DFT results

SrPdZnGe2 (space group I-4m2) by LDA (VWN) → D(E) averaged from about 0.2 eV below to about 0.2 eV above E_F 0.348 states/eV per atom
SnRuSr2O6 (space group I4/m, No. 87) by r2SCAN meta-GGA (remark: not the ground state) → largest atomic spin magnetic moment 1.534 μB
CaTiSiO5 (space group C2/c) by PBE0 → theoretical energy band gap 5.4 eV
half-Heusler BiCoZr by HSE06 hybrid DFT → theoretical lowest direct band-gap energy E_dir 2.428 eV
tetragonal rutile vanadium dioxide, +3% axial strain along [100] at fixed cross-section by DFT-LDA → theoretical energy band gap 0.0 eV [experimental value: unstrained VO2 (P21/c): band gap 0.6 eV]
TaAl (space group P4/mmm), +2% uniaxial strain along [001], other dimensions held by DFT (PBE) (remark: without LO-TO splitting) → top zone-centre optical mode 273 1/cm
Pt6FeMn (space group P4/mmm, No. 123), +1.5% axial strain along [110] at fixed cross-section by DFT (PBEsol) → magnetic moment per atom 1.1 μB/atom
Hg2BaSi2Se7 (space group Pc, No. 7), biaxially strained by +3% in the (001) plane, cell otherwise fixed by DFT (PBE) → electron effective mass 0.34 m_0
ordered Sc0.75In0.25N (space group Cmmm, No. 65) by DFT-LDA → min. optical phonon freq. at Γ (imag. as negative) 138.9 1/cm
titanium nitride fluoride (space group F-43m, No. 216) by GW (G₀W₀@PBE) → theoretical energy band gap 2.6 eV
Al2NP (space group P-4m2, No. 115), (110)-plane biaxial strain: +2.4% by DFT (PBE) → mean atomic volume 15 Å^3/atom
molybdenum monoarsenide (space group I41md, No. 109), biaxially strained by +1% in the (001) plane, cell otherwise fixed by DFT (PBEsol) → D(E) averaged from about 0.2 eV below to about 0.2 eV above E_F 0.718 states/eV per atom, average v_F 3.397 10⁵ m/s, strain energy 4.633 meV per atom, mean in-plane normal stress in the tension-positive convention 4.714 GPa
In2Ag2Si (space group Cm, No. 8) by DFT-LDA → mean atomic volume 19 Å^3/atom
TaBiSn2O6 (space group Pmm2, No. 25) by rev-vdW-DF2 → mean atomic volume 17 Å^3/atom
MoNbS2Se2 (space group P-6m2, No. 187), (0001)-plane biaxial strain: +3% by rev-vdW-DF2 → D(E) averaged from about 0.2 eV below to about 0.2 eV above E_F 0.533 states/eV per atom, strain energy 22.53 meV per atom, mean in-plane normal stress in the tension-positive convention 5.951 GPa
AlB5N6 (space group P-62m, No. 189) by revTPSS (remark: doubtful) → electron effective mass 1.01 m_0
double perovskite TiCa2SiO6 by r2SCAN meta-GGA → unit-cell parameter a 7.413 Å, density ρ 4.111 g/cm^3, avg. NN distance r_NN 1.960 Å, min. O–1NN distance 1.775 Å, maximum distance from O to its first-shell neighbors 1.931 Å [experimental value: a = 7.41 Å (298 K, synchrotron powder X-ray diffraction)]
aluminum selenide (space group P-3m1, No. 164) by PBE+D3(BJ) (remark: doubtful) → m_h* (harmonic average over directions) 0.383 m_0
RuFe (space group R-3m) by r2SCAN meta-GGA (remark: not the ground state; doubtful: it includes the strain energy of another functional's geometry) → energy relative to the Cmmm phase 43.92 meV per atom
B2 LiAg by PBE+D3(BJ) → formation energy from the elements -0.2 eV atom⁻¹
Fe15Co (space group Pm-3m), +2% uniaxial strain along [001] by MACE-MPA-0 (machine-learned potential) → strain energy 2.523 meV per atom, tension-positive uniaxial stress 3.321 GPa
K2S (space group P63/mmc) by MACE-MPA-0 (machine-learned potential) → mean atomic volume 30 Å^3/atom [experimental value: K2S (Fm-3m): volume 33.65 Å³/atom (diffraction)]
MoVTe2Se2 (space group P3m1), +1% biaxial strain in the (0001) plane by rev-vdW-DF2 → D(E) averaged from about 0.2 eV below to about 0.2 eV above E_F 0.297 states/eV per atom, DOS spin polarization near E_F -42.45 %, largest atomic spin magnetic moment 0.788 μB, strain energy 2.271 meV per atom, mean in-plane normal stress in the tension-positive convention 1.540 GPa
WS2 (space group Pnma) by DFT (PBE) (remark: doubtful: it includes the strain energy of another functional's geometry) → formation energy from the elements -0.3 eV atom⁻¹ [experimental value: WS2 (P63/mmc): formation enthalpy -0.89619 eV/atom (298 K)]